DFT results

| Formula | Symmetry | System | Theory | Remark | Result | observed |
|---|---|---|---|---|---|---|
| Ru2MoTi3 | P-3m1, #164 | - | PBEsol | - | E_form -0.5 eV/atom | - |
| Al3In4AgBa2 | P-4m2, #115 | - | r²SCAN+rVV10 | doubtful | electronic DOS in a window of about ±0.2 eV centered on the Fermi energy 0.336 states/eV per atom | - |
| ZnAu2Sc | Fm-3m, #225 | - | mBEEF | - | volume 17 Å3/atom | - |
| Zr3NiLiCuAl3 | P-62c | at 6 GPa | PBEsol | - | electronic DOS in a window of about ±0.4 eV centered on the Fermi energy 0.633 states/eV per atom | - |
| Cr4BC | P4/mbm, #127 | - | HSE06 | - | computed bandgap energy 0.0 eV | - |
| Nb4Pd3 | P6/mmm | - | PBEsol | - | E_form -0.2 eV/atom | - |
| Pb4CdS3Se2 | I4/mmm, #139 | keeping the MgPb4S3Se2 lattice | HSE06 | - | computed direct gap E_g,dir 1.321 eV | - |
| Ru3Co3Ni | I4mm | - | PBEsol+DMFT | - | highest long-lived on-site d-electron moment in the paramagnetic (PM) phase 0.535 μ_B; largest instantaneous d-electron local moment 1.585 μ_B; quasiparticle mass enhancement factor m*/m_b 1.701 | - |
| Bi4Mg4Sr3BaS2 | Amm2, #38 | - | r2SCAN | - | ρ_calc 5.528 g/cm³; average nearest-neighbor distance ⟨d_NN⟩ 2.834 Å; unit-cell parameter a 6.940 Å; b 6.943 Å; lattice constant c 17.42 Å; average nearest-neighbor distance at the 2-coordinate Mg site 2.455 Å | - |
| body-centered cubic silver(I) phosphate | - | under biaxial strain of +2.25% in the (001) plane | r2SCAN | - | volume 14 Å3/atom | unstrained Ag3PO4 (P-43n): volume = 13.68 Å³/atom (diffraction) |
| CuAuLi8 | I41/a | - | PBEsol | - | electronic DOS in a window of about ±0.4 eV centered on the Fermi energy 0.369 states/eV per atom | - |
| VCa6SO7 | F-43m, #216 | - | LAK | doubtful: it includes the strain energy of another functional's geometry | E_form -2.9 eV/atom | - |
| Cu2Ni2TeO6 | C2/m | - | PBEsol | - | magnetization M 0.4 μB per atom | - |
| GaBN2 | P3m1 | - | PBEsol | - | computed bandgap energy 3.3 eV | - |
| Ga2Mg5La | Immm, #71 | - | SevenNet-0 (machine-learned potential) | - | softest optical mode frequency at q = 0 (negative if unstable) 62.82 cm⁻¹ | - |
| TiPbAs2O8 | P-3, #147 | - | HSE06+BSE | - | binding energy of the first direct exciton 0.711 eV; optical gap (lowest bright exciton) 3.674 eV; strong optical absorption onset E_onset at 10 μm⁻¹ 3.647 eV; reflectivity R(λ = 589 nm) 14.68 %; index of refraction at 589 nm 2.242 | - |
| MnY3O | P4/mbm, #127 | - | r2SCAN | - | ρ_calc 5.199 g/cm³; average nearest-neighbor distance ⟨d_NN⟩ 2.543 Å; unit-cell parameter a 6.635 Å; lattice constant c 4.899 Å; average nearest-neighbor distance at the 8-coordinate Mn site 3.204 Å | - |
| CdN3 | P21/c | - | r²SCAN+D3(BJ) | - | volume 15 Å3/atom | - |
| CrZrSb | Pnma, #62 | under uniaxial strain of +1.6% in the [010] direction | r2SCAN | - | unit-cell parameter a 6.913 Å; b 4.212 Å; lattice constant c 8.261 Å; ρ_calc 7.317 g/cm³; average nearest-neighbor distance ⟨d_NN⟩ 2.777 Å; shortest bond length from Cr to its first coordination sphere 2.698 Å | - |
| GaZnAgPd | F-43m, #216 | - | HSE06 | - | computed bandgap energy 0.0 eV | - |
| Ba2LaTaO6 | C2/m | +0.5% uniaxial strain along [100] | r2SCAN | - | unit-cell parameter a 10.59 Å; b 6.089 Å; lattice constant c 6.174 Å; ρ_calc 7.069 g/cm³; average nearest-neighbor distance ⟨d_NN⟩ 2.181 Å; shortest bond length from La to its first coordination sphere 2.382 Å | - |
| AmOCl | - | sheet | r2SCAN | - | E_form -2.9 eV/atom | - |
| In2B4N3As3 | Amm2 | - | rVV10 | - | electronic DOS in a window of about ±0.4 eV centered on the Fermi energy 0.139 states/eV per atom | - |
| Au2Mg2Ba | I4/mmm, #139 | - | PET-OMAD-S (machine-learned potential) | - | E_form -0.6 eV/atom | - |